In the lab, FeSi (P213) shows a bulk modulus of 168.9 GPa (ultrasonic interferometry with synchrotron X-rays). According to PET-OMAD-S (machine-learned potential), epsilon-FeSi (space group P213) has a bulk elastic modulus of 214 GPa.
According to PBEsol, Co2Ga2Ge (space group P-3m1) has an ab-plane ρ × λ of 8.502 10⁻¹⁶ Ω m², a ρλ along the c-axis of 14.68 10⁻¹⁶ Ω m², a Poisson's ratio (Voigt–Reuss–Hill average) of 0.290, a polycrystalline longitudinal sound velocity of 5.704 km/s, an aggregate shear-wave velocity VS of 3.101 km/s and a ΘD (elastic) of 435.8 K.
At the r²SCAN+SOC level, V2Pt3Zn (space group P4/mmm) (+1.5% uniaxial strain along [001]) shows a DOS within ~0.2 eV of EF of 0.566 states/eV per atom, a strain energy Es of 2.494 meV/atom and an applied uniaxial stress (σ > 0 for tension) of 3.761 GPa.
According to r²SCAN, Na7BiO6 (space group R3) (remark: doubtful) has a harmonic average of the effective mass of holes over crystal directions of 8.984 m_0.
Measurements on unstrained Ag3In (Pm-3m) find a volume of 17.79 Å³/atom (diffraction). At the PBEsol level, alpha′-Ag3In (space group Pm-3m) (-1% uniaxial strain along [111]) (remark: doubtful: the k-mesh, or the interpolation on it, may be too coarse) shows a mean atomic volume of 18 Å^3/atom.
At the HSE06 level, Ba2LaVO6 (space group Fm-3m) shows a formation enthalpy of -2.9 eV per atom.
At the r²SCAN+D3(BJ) level, AgGaSnO4 (space group I-4) (remark: doubtful) shows a harmonic average of the effective mass of holes over crystal directions of 2.949 m_0.
At the LDA level, MgYInCu (space group F-43m) shows a mean atomic volume of 20 Å^3/atom.
At the PET-MAD-S 1.6 (machine-learned potential) level, Cu2InAlSeS3 (space group P1) shows an aggregate shear-wave velocity VS of 2.437 km/s and a ΘD (elastic) of 297.3 K.
At the BEEF-vdW level, NaBaTa2O6 (space group P4/mmm) shows a DOS within ~0.2 eV of EF of 0.183 states/eV per atom.
At the r²SCAN+D3(BJ) level, In4SSe5 (space group C2/m) (remark: doubtful: it includes the strain energy of another functional's geometry) shows a formation enthalpy of -0.6 eV per atom.
According to PBE0, CaBeF4 (space group I41/a) (+5.4% shear strain between [110] and [001]) has a calculated band gap of 11.1 eV.
At the PBEsol level, MoNi6Al (space group P4/mmm) shows a lowest optical phonon frequency at Γ (imaginary shown as negative) of 155.5 cm^-1.
At the HSE06 level, MgAl2O4 (space group Cmcm) (remark: doubtful: it includes the strain energy of another functional's geometry) shows an E − E(Fd-3m) of 106.0 meV/atom.
According to HISS+SOC, Ta2AlB (space group P6_3/mmc) has a calculated band gap of 0.0 eV.
According to GW (G₀W₀@PBE), AlB2PAs2 (space group Imm2) (+2% uniaxial strain along [010]) has a calculated band gap of 1.2 eV.